Calculated properties

| formula | symmetry | lab value | functional | result |
|---|---|---|---|---|
| Co2Na2O6Te | C2/m | ordered moment 1.83 μB (for Co, 1.6 K, neutron powder diffraction) | OFR2 | largest atomic spin magnetic moment 2.569 μB |
| lead cadmium telluride (Pb2CdTe3) | I4/mmm | - | DFT (r2SCAN) | volume per atom 32.8 Å³/atom |